DFT results

Pt2In3 (space group P-3m1) by DFT (r2SCAN) => atomic volume 20.2 Å³ per atom
silver thiogallate (space group P-4m2) by TPSS => atomic volume 21.9 Å³ per atom; vs experiment: AgGaS2 (I-42d): volume 21.15 Å³/atom (diffraction)
CrFeIr2 (space group Pmm2), superlattice with 1/1 periodicity by DFT (PBEsol) => atomic volume 12.4 Å³ per atom
molybdenum by DFT-LDA => atomic volume 15.0 Å³ per atom; vs experiment: volume 15.59 Å³/atom (diffraction)
Rh3Mg2In (space group P4/mmm) by hybrid DFT (HSE06) => atomic volume 15.2 Å³ per atom
Sr3Ca3SeTeS4 (space group P1), superlattice with 1/1 periodicity by PET-OMat-S (machine-learned potential) => atomic volume 27.7 Å³ per atom
AuSn2 (space group Fm-3m) by vdW-DF3-opt2 => atomic volume 25.7 Å³ per atom; vs experiment: AuSn2 (Pbca): volume 23.88 Å³/atom (diffraction)
Sc3BiSe2 (space group Immm) by SevenNet-l3i5 (machine-learned potential) => atomic volume 22.6 Å³ per atom